DFT results

hexagonal CdSe, (0001) in-plane biaxial strain of -0.75% by DFT-PBEsol => volume 28 A^3/atom [experimental value: unstrained CdSe (P63mc): volume = 28.05 Å³/atom (diffraction)]
Ga2B3P5 (Imm2, orthorhombic), -1.2% [001] uniaxial strain by DFT-PBEsol => volume 14 A^3/atom
GeSi3 (C2) by DFT-PBEsol => volume 22 A^3/atom
Ga5AlAs6 (Cm, monoclinic), (001) in-plane biaxial strain of -0.5% by DFT-PBE => volume 24 A^3/atom
AuScO2 (P63/mmc, hexagonal), (0001) in-plane biaxial strain of +1.5% by PET-OMat-S (machine-learned potential) => volume 14 A^3/atom
Ga2BAs3 (P3m1, trigonal), under 1.5 GPa pressure by MACE-MPA-0 (machine-learned potential) => volume 20 A^3/atom
MnWPAs (P3m1) by MACE-MPA-0 (machine-learned potential) (remark: not the ground state) => volume 14 A^3/atom
Ga4Al3PAs6 (R3m), at 1.5 GPa by CHGNet 0.3.0 (machine-learned potential) => volume 22 A^3/atom
Cu2AuAl (Fm-3m, cubic), under 5 GPa pressure by DFT (r2SCAN) => volume 13 A^3/atom
Hg2ZnTe3 (C2) by r2SCAN+SOC => volume 31 A^3/atom
TaWSe2Te2 (P3m1, trigonal) by PBE+D3(BJ) => volume 23 A^3/atom
LaYGa2O6 (P4/mmm) by DFT-PBEsol => volume 11 A^3/atom
SiGe (Imm2, orthorhombic) by DFT-PBE => volume 22 A^3/atom
La2ScInO6 (P4/mmm, tetragonal) by DFT (r2SCAN) => volume 14 A^3/atom
SnGeSi14 (P-42m), -3% uniaxial strain along [100] by PET-MAD-S 1.6 (machine-learned potential) => volume 21 A^3/atom
In4AuAlAs5P (Cm) by DFT-PBE => volume 27 A^3/atom